DFT results

hexagonal Mn3Ni [P6_3/mmc], (0001) surface; r²SCAN; electron work function: 4.59 eV
trigonal Ca4Ta2O9 [P-3c1], (0001) surface; r²SCAN; ionization potential (IP): 3.98 eV
orthorhombic RuRh2 [Amm2]; r²SCAN; atomic volume: 13.6 Å³ per atom
monoclinic Ti5Se [C2/m]; r²SCAN; maximum local magnetic moment: 0.87 μB; magnetization: 0.00 T; Fermi-level spin polarization magnitude: 0.00 %; lowest energy among non-FM spin configurations, referenced to FM: -7 meV per magnetic atom
tetragonal Co2PdPt3 [P4/mmm]; r²SCAN; atomic volume: 13.9 Å³ per atom
TaGe2 [Pnma], (001) surface; r²SCAN; specific surface energy: 1.17 J/m²
hexagonal Bi2Ge2Te5 [P-3m1]; r2SCAN+D4, harmonic; r2SCAN frequency of the lowest optical mode at Γ (negative values denote imaginary frequencies): -59 cm^-1; r2SCAN frequency of the highest-lying Γ phonon before the LO-TO correction: 158 cm^-1; lowest r2SCAN phonon frequency at zone-boundary points q = G/2 (negative if imaginary): -51 cm^-1; phonon ω_min (r2SCAN, negative if imaginary, else 0): -59 cm^-1; r²SCAN maximum phonon frequency ω_max: 158 cm^-1
cubic Mn2VGe [Fm-3m], (110) surface; r²SCAN (remark: on (110), N next to Mn and V, H to V); r2SCAN activation energy for dissociation of adsorbed NH3: 0.64 eV; DFT-r2SCAN transition-state energy for bond cleavage in NH3: -0.261 eV
monoclinic Bi7AlSi8O28 [C2]; r2SCANh; computed energy gap: 3.62 eV
monoclinic ZrTi4N [C2/c], dilute Pt impurity; r²SCAN; solution energy of Pt: -1.95 eV; heat of solution of platinum at its solubility limit: 0.82 eV; misfit volume of Pt: -9.9 Å^3
alpha-ZnP2; HSE; computed energy gap: 2.16 eV; vs measured: band gap = 2.1 eV (single crystal, indirect gap)
triclinic Li2CoW2O8 [P-1]; r2SCAN+U; compression modulus: 121 GPa
tetragonal Eu2IrH4 [I4/mmm]; r²SCAN; magnetic moment: 2.06 Bohr magnetons per atom
orthorhombic Pb16Ti15MoO48 [Fmm2]; r²SCAN; shear modulus G: 43 GPa; Young's modulus E: 109 GPa
orthorhombic SrAu2In2 [Pnma]; r2SCAN+rVV10; compression modulus: 69 GPa
triclinic LaB2O4Cl [P-1]; r²SCAN; atomic volume: 13.5 Å³ per atom; vs measured: volume = 13.53 Å³/atom (diffraction)
cubic Sr3CaO4 [Pm-3m]; r2SCAN0; E_f: -2.98 eV atom⁻¹
orthorhombic Nd3NSe3 [Pnma]; r2SCAN+D4; shear modulus G: 31 GPa; Young's modulus E: 78 GPa
orthorhombic BaV2O6 [C222], (010) surface, atoms: as cut; r2SCAN+rVV10; IE (semilocal DFT): 5.39 eV; χ (semilocal DFT): 2.28 eV
cubic Sr2AuSb [Fm-3m]; QSGW; minimum direct band gap (QSGW): 1.27 eV
ZrOs [Pm-3m]; the RPA on formation and cohesion (on r2SCAN's orbitals) (remark: from hcp Zr); formation energy from exact exchange plus RPA correlation (EXX+RPA): -0.58 eV atom⁻¹
tetragonal FeCo2 [P4/mmm], (110) surface; r²SCAN; specific surface energy: 2.55 J/m²
cubic InAl3As4 [P-43m], aluminum-site palladium (Pd_Al); r2SCAN, against HSE06's band edges; E_C − E_D: 1.67 eV; energy of the defect's acceptor level (E_VBM = 0): 0.92 eV; deepest defect transition level, from the nearer of the VBM and CBM: 0.92 eV
monoclinic TaNb2C3 [C2/m]; GGA-PBEsol; mass density: 10.14 g/cm3; energy above the convex hull of competing phases: 13 meV/atom; DOS at E_F: 0.32 per eV per atom
rhombohedral WRu4Ga3 [R-3m]; r²SCAN; atomic volume: 13.8 Å³ per atom
monoclinic Mn9Co8NiAl18 [C2/m]; r²SCAN; shear modulus G: 94 GPa; Young's modulus E: 221 GPa
cubic Ca4Hg3Sb [Im-3m]; r²SCAN; E_f: -0.75 eV atom⁻¹
A15 Nb3Te, (211) surface; r²SCAN; specific surface energy: 1.76 J/m²
SrZrP2 [R-3m]; RPA on RPBE's orbitals, for r2SCAN's lowest face; RPA surface energy: 0.75 J/m²
tetragonal BiCu2O4 [I4_1/a]; r2SCAN+U; magnetic moment: 0.00 Bohr magnetons per atom
chalcopyrite CuInS2 [I-42d]; r²SCAN; mass density: 4.76 g/cm3; energy above the convex hull of competing phases: -43 meV/atom; cohesive energy: 3.68 eV atom⁻¹; vs measured: density = 4.75 g/cm³ (chalcopyrite)
rhombohedral Mo3N2 [R-3m]; HSE06+D3; magnetic moment: 0.00 Bohr magnetons per atom